Simulation summary

formula; symmetry; system; method; remark; result; measured
rhombohedral Al1 Fe2 Ga3 O8; R-3m; -; r2SCAN meta-GGA; "not the ground state; doubtful: the run may have ended in a false, metastable or unconverged electronic or spin state"; theoretical band gap Eg 0.00 eV; -
hexagonal Ag1 Ga2 Pd1 Ti2; P-6m2; -; DFT (PBEsol); -; "electronic DOS in a window of about ±0.2 eV centered on the Fermi energy 0.750 states/eV per atom; isotropic shear modulus μ (Hill approximation) 59.07 GPa; E_VRH 155.7 GPa; elastic stiffness coefficient c11 261.8 GPa; elastic stiffness coefficient c12 115.0 GPa; elastic stiffness coefficient c13 84.46 GPa"; -
rhombohedral germanium carbide; R3m; at the lattice parameters of SiC; DFT (PBEsol); -; static dielectric constant ε0 10.0; -
Sc3Al2AgSe8; R3m; -; BEEF-vdW; -; atomic volume 24.7 A^3/atom; -
BiInO3; Cm; -; DFT-LDA; -; atomic volume 15.5 A^3/atom; BiInO3 (Pna21): volume 13.99 Å³/atom (diffraction)
hexagonal Br2 H1 Y1; P63/mmc; -; B3PW91; -; theoretical direct band gap 5.031 eV; -
1T-tantalum diselenide; -; -; DFT (PBEsol); -; "electronic DOS in a window of about ±0.2 eV centered on the Fermi energy 0.525 states/eV per atom; mean Fermi velocity ⟨vF⟩ 5.197 10⁵ m/s"; -
rhombohedral La2 S1 Te2; R-3m; -; r²SCAN+D3(BJ); -; "volumetric mass density 5.286 g/cc; average nearest-neighbor distance 3.097 Å; lattice parameter a 4.486 Å; lattice parameter c 30.56 Å; average nearest-neighbor distance at the 6-coordinate La site 3.110 Å"; -
rhombohedral Bi1 Br1 Ca1 Mg1; R-3m; at the lattice parameters of CaMgBiI; HSE06+D3; -; theoretical band gap Eg 1.98 eV; -
orthorhombic Co2 V1; Immm; -; PET-OMat-S (machine-learned potential); -; compression modulus 192 GPa; -
tetragonal Mg1 Zr3; I4/mmm; +1.5% equibiaxial strain in (001); r2SCAN meta-GGA; -; ε⊥ (normal to the (001) plane) -1.312 %; -
Cs3AgO2; Ibam; -; MS0; -; atomic volume 30.5 A^3/atom; -
orthorhombic Al4 Mo3 Rh1; Cmmm; -; r2SCAN meta-GGA; -; "volumetric mass density 7.044 g/cc; average nearest-neighbor distance 2.606 Å; lattice parameter a 6.730 Å; lattice constant b 8.275 Å; lattice parameter c 4.221 Å; average nearest-neighbor distance at the 8-coordinate Mo site 2.706 Å"; -
monoclinic As2 Ge1 Sb1; Cm; -; PET-OMAD-S (machine-learned potential); -; atomic volume 22.4 A^3/atom; -
NaZr2AsTe2; R-3m; -; r2SCAN meta-GGA; -; "lattice parameter a 4.023 Å; lattice parameter c 32.47 Å; volumetric mass density 5.862 g/cc; average nearest-neighbor distance 2.874 Å"; -
monoclinic Hf1 S2 Se2 Zr1; C2/m; at the lattice parameters of HfVS2Se2; r²SCAN+rVV10; -; minimum optical phonon frequency ω_min at the Γ point (imaginary modes negative) 67.95 cm⁻¹; -
trigonal Cu1 Ni1 Sb2; P-3m1; -; GAM; -; atomic volume 19.2 A^3/atom; volume 18.26 Å³/atom (diffraction)
orthorhombic Hg2 S2 Te3 Zn3; Imm2; -; DFT-LDA; -; atomic volume 26.2 A^3/atom; -
orthorhombic In2 La1 Pd1; Cmcm; -; DFT (PBEsol); -; atomic volume 23.0 A^3/atom; volume 23.24 Å³/atom (diffraction)
SrCa3Ge4; Cm; -1% uniaxial strain along [100]; PET-OMAD-S (machine-learned potential); without LO-TO splitting; highest phonon wavenumber at q = 0 (without LO–TO splitting) 212 cm⁻¹; -
InAl2As3; Imm2; -3.6% biaxial strain in the (001) plane; PET-MAD-S 1.6 (machine-learned potential); -; "strain energy 19.95 meV/atom; average in-plane normal stress (+ tensile, − compressive) -3.783 GPa"; -
hexagonal C1 Ca1 Cs1 F1 O3; P-6m2; at the lattice parameters of CsSrCO3F; PBE0; -; theoretical band gap Eg 6.60 eV; -
tetragonal Al2 Ca1 Te4; P4/nbm; -; r2SCAN meta-GGA; -; enthalpy of formation -0.94 eV atom⁻¹; -
MgHfRhGa; F-43m; -; N12-SX; -; atomic volume 16.7 A^3/atom; -